First-principles data

| Crystal | Symmetry | Case | measured | Method | Remark | Result |
|---|---|---|---|---|---|---|
| tetragonal ordered Sn0.4Ge0.6 | No. 80 | neutral germanium self-interstitial, Sn-rich limit, 30-atom supercell | - | LAK | doubtful: it includes the strain energy of another functional's geometry | defect formation enthalpy ΔH_f 3.83 eV |
| cubic Li2O | No. 225 | substitutional rhenium impurity at the lithium site, 1-in-32 replacement | undoped Li2O (Fm-3m): band gap 8.0 eV | SCAN+rVV10 | - | calculated largest eigenvalue gap in the neighborhood of the Fermi level 1.736 eV; calculated energy of the lowest unoccupied state relative to the highest occupied state 1.222 eV |
| tetragonal MoNiRu2 | No. 123 | - | - | DFT-PBEsol | - | DOS near E_F (about ±0.4 eV) 0.840 states/eV per atom |
| tetragonal AgPd2Sr2 | No. 127 | (100)-oriented surface, 14.8 Å slab | - | TM | - | DOS near E_F (about ±0.2 eV) 0.426 states/eV per atom |
| rocksalt InN | - | - | InN (P63mc): band gap 0.7 eV (photoluminescence) | hybrid DFT (HSE06) | - | calculated largest eigenvalue gap in the neighborhood of the Fermi level 0.978 eV; calculated energy of the lowest unoccupied state relative to the highest occupied state 0.978 eV |
| tetragonal ordered MgSe0.8Te0.2 | No. 119 | (100)-oriented surface, 4.3 Å slab | - | HSE12s | - | valence band maximum below the vacuum level 6.27 eV |
| CaCu2As2 | P4/nmm | (100) surface, 6.2 Å film | - | WC | - | DOS near E_F (about ±0.2 eV) 0.553 states/eV per atom |
| triclinic Ca3RhZn3 | No. 2 | substitutional aluminum impurity at the zinc site (3-fold site), 1-in-12 replacement | - | r²SCAN+SOC | - | DOS near E_F (about ±0.4 eV) 0.578 states/eV per atom |
| TaMo3Ge4Si4 | Pm | neutral Si vacancy (next to 3 Ge, 3 Mo, 2 Si and 2 Ta), 24-atom cell, from the pure elements | - | TM | doubtful: it includes the strain energy of another functional's geometry | defect formation enthalpy ΔH_f 4.44 eV |
| monoclinic GeLa4Sb | No. 11 | (100)-oriented surface, 12.2 Å slab | - | DFT (r2SCAN) | - | DOS near E_F (about ±0.2 eV) 0.823 states/eV per atom |
| Ga3Al5As8 | Pm | neutral Al vacancy (site 3 of 5), 32-atom cell | - | DFT (LDA) | doubtful | net spin magnetization integrated over the cell 0.000 μ_B; maximum site-projected spin moment 0.000 μ_B |
| monoclinic ordered Al2Se1.5S0.5Te | No. 8 | - | - | hybrid DFT (HSE06) | - | calculated band gap 3.34 eV |
| orthorhombic Co3Si4Zr2 | No. 64 | (110)-oriented surface, 7.2 Å slab | - | PET-OMat-S (machine-learned potential) | - | surface energy γ 2.08 J/m^2 |
| tetragonal AgAlSe4Si | No. 82 | - | - | MACE-MPA-0 (machine-learned potential) | - | G_H 16.04 GPa; E_Hill 41.42 GPa; C11 48.20 GPa; C12 20.29 GPa; C13 28.92 GPa; C33 44.89 GPa |
| tetragonal ordered Ge0.25Si0.75 | No. 115 | - | - | DFT-PBEsol | - | calculated largest eigenvalue gap in the neighborhood of the Fermi level 0.373 eV; calculated energy of the lowest unoccupied state relative to the highest occupied state 0.373 eV |
| orthorhombic CoGe2IrTa2 | No. 35 | - | - | DFT-PBEsol | - | enthalpy of formation -0.21 eV atom⁻¹ |
| orthorhombic Co2Cu5Ni | No. 25 | neutral cobalt-on-copper antisite defect (site 4 of 5), 32-atom host supercell | - | mTASK | - | DOS near E_F (about ±0.4 eV) 0.546 states/eV per atom; electron spin polarization in an energy window around E_F -52.43 %; net spin magnetization integrated over the cell 18.64 μ_B; maximum site-projected spin moment 2.159 μ_B |
| monazite-type O4PbSe | - | neutral oxygen vacancy (site 3 of 4), vs. pure elements, 24 atoms/cell | - | MACE-MPA-0 (machine-learned potential) | - | defect formation enthalpy ΔH_f 0.84 eV |
| GeGaSbSe | P3m1 | sheet, 2 layers | - | HSE06+D3 | - | cleavage energy E_cl 0.19 J/m^2 |
| MoTaW | - | (100) film, t ≈ 13 Å, outermost Mo atoms replaced with Nb | - | HSEsol+SOC | - | calculated band gap 0.00 eV |
| monoclinic CrGe2LiO6 | No. 15 | (001)-oriented surface, 10.2 Å slab | - | PBEsol+U | - | maximum site-projected spin moment 2.976 μ_B |
| trigonal C6CrNb2Ta3 | No. 156 | substitutional nickel impurity at the chromium site, 1-in-4 replacement | - | DFT (r2SCAN) | doubtful | net spin magnetization integrated over the cell 8.295 μ_B |
| Ba3Pd2Cu2 | C2/m | (010) surface, 10.9 Å film | - | DFT (r2SCAN) | - | workfunction 2.51 eV |
| trigonal AgAu4Cu2Sn5 | No. 156 | - | - | DFT-PBEsol | - | DOS near E_F (about ±0.4 eV) 0.378 states/eV per atom |
| tetragonal Al5Co2Ni2Rh | No. 123 | (110)-oriented surface, 8.1 Å slab | - | DFT-PBEsol | - | workfunction 4.86 eV |
| rhombohedral As4Ga7P3 | No. 160 | substitutional selenium impurity at the arsenic site (site 3 of 4), 6.25% Se substitution | - | DFT (r2SCAN) | - | cell length a 3.955 angstrom; unit cell dimension c 67.61 angstrom; average distance from the impurity site to the 4 nearest atoms 2.550 angstrom; relative change in volume per atom 0.717 % |
| FeNiZn2 | P4mm | - | - | BEEF-vdW | - | DOS near E_F (about ±0.4 eV) 0.539 states/eV per atom; electron spin polarization in an energy window around E_F -21.12 %; maximum site-projected spin moment 2.398 μ_B |
| monoclinic ordered GaSe0.5S0.5 | No. 6 | sheet, 1L | - | HSE12s | - | valence band maximum below the vacuum level 6.58 eV |
| beta-B2Mo | - | substitutional copper impurity at the molybdenum site, 1-in-8 replacement | - | DFT (r2SCAN) | - | cell length a 3.003 angstrom; unit cell dimension c 20.97 angstrom; average distance from the impurity site to the 10 nearest atoms 2.391 angstrom; relative change in volume per atom -0.218 % |
| trigonal Co2NiRu3 | No. 156 | (11-20)-oriented surface, 3.9 Å slab | - | MACE-MPA-0 (machine-learned potential) | - | surface energy γ 2.62 J/m^2 |
| orthorhombic ordered In0.625Al0.375As | No. 16 | neutral aluminum-on-indium antisite defect (site 4 of 4), 32-atom host supercell | - | HISS | - | calculated largest eigenvalue gap in the neighborhood of the Fermi level 1.621 eV; calculated energy of the lowest unoccupied state relative to the highest occupied state 1.621 eV |
| rhombohedral Ba2La2O12W2Zn | No. 148 | neutral tungsten self-interstitial, 38-atom host supercell | - | DFT (r2SCAN) | - | net spin magnetization integrated over the cell 2 μ_B |